formula  space group  case  functional  remark  result  observed
Fe2ReSi  Fm-3m, No. 225  -  PBEsol  -  mass per unit volume 11.62 g cm⁻³; mean NN distance 2.474 Å; lattice constant a 5.713 Å; average of the 8 shortest interatomic distances from the Re site 2.474 Å  -
Al3MgB8  Pmmm, No. 47  +2.4% biaxial strain in the (001) plane  PBE  -  average volume per atom 9.1 Å^3/atom  -
rock-salt hafnium(III) nitride  -  -3% uniaxial strain along [001]  RPBE  -  lowest ω_opt(Γ) (< 0 if imaginary) 467.6 cm-1  -
Ge2ZrSnO6  Amm2, No. 38  -  PBE  doubtful: it includes the strain energy of another functional's geometry  ΔHf -1.67 eV per atom  -
cubic boron monoarsenide  F-43m, No. 216  -  HSE06@PBE  -  calculated band gap 1.84 eV  band gap = 1.82 eV (zincblende)
glaserite K1.5Na0.5SO4  -  +2.4% biaxial strain in the (10-10) plane, other dimensions held  optB88-vdW  -  me* 0.50 m₀  -
RuNbLaKO6  F-43m, No. 216  +1.5% uniaxial strain along [111]  PBEsol  doubtful  net magnetic moment μ 0.08 μB/atom  -
ordered Mg0.375Cd0.125Zn0.5O  Pm, No. 6  +2% uniaxial strain along [001]  SevenNet-l3i5 (machine-learned potential)  -  E(ε) − E(0) 2.265 meV per atom; uniaxial stress (+ tensile, − compressive) 2.849 GPa  -
vanadium(IV) telluride  -  two-dimensional structure  PBE  -  maximum local spin moment 1.049 μB  -
MgSiP2O8  Amm2  -  MACE-MPA-0+D3(BJ) (machine-learned potential)  -  ΔHf -2.50 eV per atom  -
Ti2LaKO6  P4/mmm, No. 123  +3% biaxial strain in the (100) plane, other dimensions held  PET-OMat-S (machine-learned potential)  -  E(ε) − E(0) 26.04 meV per atom; average in-plane stress (σxx + σyy)/2 (tensile > 0) 10.51 GPa  -
RhNb  Pmma, No. 51  -  SevenNet-l3i5 (machine-learned potential)  -  average volume per atom 16.2 Å^3/atom  volume = 15.25 Å³/atom (diffraction)